| crystal | space group | method | remark | effective isotropic shear modulus μ [GPa] | isotropic Young's modulus [GPa] | ν (polycrystalline) | C11 [GPa] | C12 [GPa] | C13 [GPa] | measured |
|---|---|---|---|---|---|---|---|---|---|---|
| gamma-CuBr | F-43m | optB86b-vdW | - | 10.1 | 28.4 | 0.404 | 56.1 | 45.4 | 45.4 | C11 = 43.5 GPa, C12 = 34.9 GPa |
| TlSe-type InTlSe2 | - | BEEF-vdW | - | 11.2 | 28.7 | 0.281 | 33.8 | 13.3 | 10.7 | C11 = 42.11 GPa (single crystal, ultrasonic pulse-echo overlap), C12 = 12.59 GPa (single crystal, ultrasonic pulse-echo overlap), C13 = 8.93 GPa (single crystal, ultrasonic pulse-echo overlap) |
| chalcopyrite SnZnAs2 | - | optB88-vdW | - | 30.1 | 76.3 | 0.265 | 80.1 | 41.4 | 40.6 | Young's modulus = 97.7 GPa |
| beta-brass (CuZn) | Pm-3m | MS2 | - | 38.7 | 106 | 0.374 | 149 | 136 | 136 | shear modulus = 36.9 GPa (298 K, Hill average of single-crystal elastic constants, ultrasonic), Poisson's ratio = 0.356 (298 K, adiabatic, Hill average of single-crystal elastic constants, ultrasonic), C11 = 129.1 GPa (experiment), C12 = 109.7 GPa (experiment); CuZn (bcc): Young's modulus = 98.067 GPa (polycrystal) |
| skutterudite CoAs3 | - | optB88-vdW | - | 83.5 | 201 | 0.201 | 240 | 47.7 | 47.7 | - |
| BiAgCs2Br6 double perovskite | - | B3LYP | - | 6.18 | 16.6 | 0.348 | 26.1 | 14.2 | 14.2 | Young's modulus = 22.6 GPa, C11 = 40.2 GPa (single crystal, 293 K, Brillouin light scattering), C12 = 19.4 GPa (single crystal, 293 K, Brillouin light scattering) |
| epsilon-FeSi | P213 | optB86b-vdW | - | 144 | 356 | 0.233 | 391 | 138 | 138 | shear modulus = 116.5 GPa (ultrasonic interferometry with synchrotron X-rays), Young's modulus = 310 GPa, C11 = 346.3 GPa (single crystal, 6.5 K, ultrasonic pulse-echo), C12 = 112.9 GPa (single crystal, 292.8 K, ultrasonic pulse-echo) |
| ScAlO3 perovskite | Pnma | SCAN | - | 136 | 342 | 0.258 | 474 | 159 | 142 | shear modulus = 140 GPa (perovskite, isotropic aggregate value) |
| gillespite I (FeBaSi4O10) | - | PBE+D3 | D3 may have made this false | 25.6 | 69.7 | 0.361 | 142 | 92.0 | 58.1 | - |
| InLi | Fd-3m | PBE+D3 | - | 13.1 | 35.5 | 0.352 | 43.2 | 38.2 | 38.2 | C11 = 55.89 GPa (single crystal, 293 K, ultrasonic), C12 = 41.69 GPa (single crystal, 293 K, ultrasonic) |
| wurtzite ZnS | P63mc | r²SCANh | - | 35.5 | 92.6 | 0.305 | 129 | 59.7 | 45.8 | shear modulus = 33.3 GPa (single crystal), Young's modulus = 87.3 GPa (single crystal), Poisson's ratio = 0.31 (single crystal), C11 = 122 GPa (single crystal, ultrasonic), C12 = 60 GPa (wurtzite (2H), single crystal, 298 K), C13 = 50.9 GPa |
| half-Heusler BiPdGd | - | LAK | - | 34.4 | 88.7 | 0.288 | 112 | 49.0 | 49.0 | Young's modulus = 102 GPa (half-Heusler, polycrystal, spark plasma sintered, PEM) |
| hcp Tb | - | revPBE+D3 | - | 25.3 | 62.6 | 0.239 | 72.5 | 20.8 | 22.1 | shear modulus = 22.8 GPa (hcp), Young's modulus = 57.5 GPa (293 K), Poisson's ratio = 0.26 (hcp), C11 = 69.24 GPa (α, close-packed hexagonal, single crystal, 300 K), C12 = 25 GPa (single crystal), C13 = 21.8 GPa (single crystal) |
| PbBi2S4 | Pnma | RPBE | it relaxed far from the starting structure | 11.2 | 27.9 | 0.250 | 23.8 | 6.2 | -1.8 | - |
| sillenite-type Bi12SiO20 | - | PBE0 | - | 26.0 | 68.1 | 0.307 | 121 | 27.5 | 27.5 | shear modulus = 33 GPa, Young's modulus = 84 GPa, Poisson's ratio = 0.28, C11 = 129.8 GPa, C12 = 30.2 GPa |
| orthorhombic CoP | - | PBE+D3 | - | 121 | 307 | 0.264 | 386 | 154 | 128 | - |
| AlSb | F-43m | r²SCAN+rVV10 | - | 32.3 | 81.5 | 0.263 | 87.2 | 42.4 | 42.4 | shear modulus = 31.9 GPa, Young's modulus = 79.4 GPa (zincblende, isotropic polycrystal average), Poisson's ratio = 0.268 (isotropic average of measured elastic constants), C11 = 89.39 GPa (sphalerite, 300 K, ultrasonic wave propagation), C12 = 44.27 GPa (single crystal, 300 K) |
| monoclinic CaSi2O5 | - | optB88-vdW | - | 64.3 | 171 | 0.331 | 258 | 86.4 | 89.6 | - |
| forsterite (Mg2SiO4) | - | optB86b-vdW | - | 78.8 | 195 | 0.238 | 194 | 69.5 | 65.5 | shear modulus = 81.6 GPa (300 K, isotropic average), Young's modulus = 201.39 GPa (forsterite), Poisson's ratio = 0.242 (forsterite) |
| Ga2Au | Fm-3m | DFT (PBE) | - | 17.1 | 47.4 | 0.384 | 82.8 | 61.1 | 61.1 | - |
| CuCa2O3 | Immm | r²SCANh | - | 73.0 | 184 | 0.260 | 197 | 39.7 | 48.6 | - |
| FeCaSi2O6 hedenbergite | - | AM05 | - | 57.3 | 147 | 0.279 | 205 | 68.1 | 60.7 | shear modulus = 61 GPa (hedenbergite, single crystal, 298 K, isotropic average) |
| Er | P63/mmc | MS2 | - | 32.0 | 78.2 | 0.220 | 88.2 | 24.5 | 24.7 | shear modulus = 29.8 GPa (hcp), Young's modulus = 73.4 GPa (hcp), Poisson's ratio = 0.238 (hcp), C11 = 84.1 GPa (295 K, measured values compiled by Hearmon), C12 = 30.5 GPa (hcp, single crystal, 298 K, adiabatic), C13 = 22.6 GPa (single crystal) |
| TmZn | Pm-3m | DFT (r2SCAN) | - | 41.5 | 104 | 0.258 | 107 | 54.6 | 54.6 | shear modulus = 38.1 GPa (single crystal, 300 K, Hill average of measured single-crystal elastic constants), Young's modulus = 97 GPa (single crystal, 300 K, Hill average of measured single-crystal elastic constants), Poisson's ratio = 0.27 (single crystal, 300 K, Hill average of measured single-crystal elastic constants), C11 = 103 GPa (300 K), C12 = 55.23 GPa (300 K) |
| spinel Sn3N4 | - | r²SCAN+rVV10 | - | 108 | 272 | 0.264 | 287 | 145 | 145 | shear modulus = 64 GPa (γ, spinel, nanoindentation) |
| FeGdO3 | Pnma | rVV10 | - | 68.1 | 180 | 0.321 | 251 | 139 | 126 | - |
| ReB4 | P63/mmc | r²SCAN+D4 | - | 245 | 589 | 0.200 | 610 | 126 | 121 | - |
| Sn4Ni3 | C2/m | AM05 | - | 55.9 | 144 | 0.291 | 204 | 75.4 | 71.6 | shear modulus = 50 GPa (293 K, from Young's modulus and Poisson's ratio measured in compression), Young's modulus = 133.3 GPa (293 K, static compression test), Poisson's ratio = 0.33 (static compression test) |
| olivine Co2SiO4 | - | DFT-LDA | - | 56.2 | 152 | 0.349 | 206 | 113 | 159 | shear modulus = 62 GPa (olivine, single crystal, 298 K, isotropic average), Poisson's ratio = 0.317 (300 K, isotropic, derived from measured elastic moduli) |
| Ti2GaN | P63/mmc | revPBE | - | 106 | 258 | 0.215 | 288 | 72.4 | 91.9 | - |
| diamond-cubic Ge | Fd-3m | r²SCAN0 | - | 61.6 | 147 | 0.193 | 140 | 49.3 | 49.3 | shear modulus = 53.82 GPa (cubic, 298 K), Young's modulus = 131.6 GPa (isotropic aggregate from single-crystal data), Poisson's ratio = 0.27 (diamond, 300 K), C11 = 128.35 GPa (single crystal, 298 K), C12 = 48.3 GPa (diamond, 300 K) |
| wurtzite AlN | - | r²SCANh | - | 135 | 336 | 0.240 | 417 | 142 | 109 | shear modulus = 131 GPa, Young's modulus = 340 GPa (98% AlN ceramic), Poisson's ratio = 0.24 (ceramic, 298 K, hot-pressed), C11 = 410.5 GPa (single crystal, 300 K), C12 = 140 GPa (hexagonal, single crystal, extracted by fitting measured SAW data, surface acoustic wave velocities), C13 = 100 GPa (wurtzite, 300 K) |